Calculations on Fe$_2$LaSi$_2$ [I4/mmm, #139] with BLYP yield a density of states within about 0.2 eV of the Fermi level of 0.697 states/eV per atom.
With LDA, we obtain for SnTiGe2Te2 [P4mm] a volume of 21.6 Å³ per atom.
With r2SCAN+D3(BJ), we obtain for Ga$_2$Cd$_2$O$_5$ [R3m, #160] an electron effective mass of 0.16 electron masses.
Calculations on SnY$_2$C [R-3m, #166] with r²SCAN yield a lattice constant a of 3.633 Å, a lattice constant c of 23.59 Å, a density of 5.701 g/cm³ and a mean distance to the nearest neighbour of 2.701 Å.
With HSE, we obtain for ordered In$_{0.5}$Al$_{0.5}$N [P3m1, #156] (uniaxially strained by -1.6% along [1-100]) a computed smallest direct gap of 2.022 eV. Experimentally, In0.5Al0.5N (alloy, wurtzite, P63mc) has an optical gap of 2.56 eV (film, sputtered on sapphire, degenerate n-type 10^20-10^21 cm-3, Burstein-Moss shifted).
Calculations on GaCoBa$_2$ [R3m, #160] (uniaxially strained by -0.5% along [11-20]) with GGA-PBEsol yield a density of states within about 0.2 eV of the Fermi level of 1.167 states/eV per atom, an energy relative to the unstrained cell of 0.014 meV/atom and a uniaxial stress, positive in tension of -0.024 GPa.
Calculations on stannite-type CdCu$_2$SiTe$_4$ with N12 yield a formation energy of -0.14 eV per atom.
Calculations on Mg$_2$HgS$_2$Te [P3m1, #156] with PET-MAD-S 1.6 (machine-learned potential) yield an elastic constant C44 of 14.38 GPa, a Poisson's ratio (Hill average) of 0.345, a longitudinal speed of sound in a polycrystal of 3.954 km/s, a transverse speed of sound in a polycrystal of 1.925 km/s and an elastic Debye temperature of 214.8 K.
Calculations on RuCoIr$_8$ [P4/m, #83] with HSE yield a density of states within about 0.4 eV of the Fermi level of 0.747 states/eV per atom, a highest zone-centre vibration of the computed cell of 226.7 cm⁻¹ and an energy of mixing from Ir4Co and Ir4Ru in the I4/m structure of 141.7 meV/atom.
Calculations on Hg$_2$Pb$_2$Se$_3$Te [P3m1, #156] with HSE yield a formation energy of -0.32 eV per atom.
Calculations on Ge$_6$STe$_5$ [P-3m1, #164] with GGA-PBEsol (remark: without LO-TO splitting) yield a highest zone-center phonon of 202 cm⁻¹.
With WC, we obtain for GaAlBAs3 [P3m1] a computed band gap of 0.19 eV.
With HISS, we obtain for HgW$_8$ [I4/mmm, #139] (uniaxially strained by +2.4% along [001]) a computed band gap of 0.00 eV.
With r²SCAN, we obtain for Ga$_2$Os [I4/mmm, #139] a lowest optical phonon at the zone centre (negative if imaginary) of 156.4 cm⁻¹.
Calculations on Ga2O3 [R-3] (at 6 GPa) with r2SCAN+D3(BJ) yield a volume of 9.8 Å³ per atom. Experiment gives Ga2O3 (C2/m) at ambient pressure a volume of 10.44 Å³/atom (273 K, diffraction).
With r²SCAN, we obtain for BiNa$_2$CsBr$_6$ [R3, #146] ((0001) biaxial strain, ε = +2.4%) a lowest optical phonon at the zone centre (negative if imaginary) of 27.78 cm⁻¹, a mean electronic relative permittivity of 3.173, a long-wavelength refractive index (mean over directions) of 1.781 and a birefringence (extraordinary less ordinary index) of -0.025.